{"compound": "HgSb4S8", "space_group": "C2/c", "method": "MS2", "theoretical band-gap energy [eV]": 1.40, "experiment": "band gap 1.68 eV (powder, diffuse reflectance absorption edge)"}
{"compound": "GdB6", "space_group": "Pm-3m", "system": "based on the r2SCAN crystal structure", "method": "HSE06", "theoretical band-gap energy [eV]": 0.00}